Calculated properties

When the (100) F3HMgRb2 surface (Immm) (8.1 Å film) is calculated with HSE, the theoretical smallest direct gap is 4.601 eV.
When the (100) surface of In3P2As (Pmn21) (8.4 Å film) is calculated with GGA-PBEsol, the theoretical smallest direct gap is 1.132 eV.
When the (100) Ca2S4Sn surface (Pbam) (17.6 Å film) is calculated with sX-LDA, the theoretical smallest direct gap is 1.297 eV.
We ran HSE on the (100) face of LaS2 (lanthanum disulfide) (Pnma) (4.0 Å film) (remark: doubtful: the cells may differ in a second way, such as a distortion that only some of them made, so their differences needn't come from the stated change) and found that its theoretical smallest direct gap is 4.003 eV.
We ran mBEEF on ordered La2S0.5Se2.5 (Immm) and found that its theoretical smallest direct gap is 1.414 eV.
Experimentally, bulk BeGeN2 (Pmc21) has a band gap of 4.9 eV (powder, diffuse reflectance). We ran HSE on the (010) BeGeN2 surface (Pna21) (8.9 Å film) and found that its theoretical smallest direct gap is 3.861 eV.
We ran HSE on SnSi3 (Imm2) and found that its theoretical smallest direct gap is 0.781 eV.
We ran HISS on Hf2N2Se (Immm) and found that its theoretical smallest direct gap is 3.482 eV.
We ran sX-LDA on PRuSe (P21/c) and found that its theoretical smallest direct gap is 1.194 eV.
We ran HISS on FeLiNbSn (F-43m) and found that its theoretical smallest direct gap is 1.901 eV.
We ran HSE on the (100) AgAlMg2S4 surface (I-42m) (8.5 Å film) and found that its theoretical smallest direct gap is 2.618 eV.
When the (10-10) ordered Sn0.25Si0.25Ge0.5 surface (P-3m1) (10.7 Å film, hydrogen-capped) is calculated with HSE, the theoretical smallest direct gap is 0.903 eV.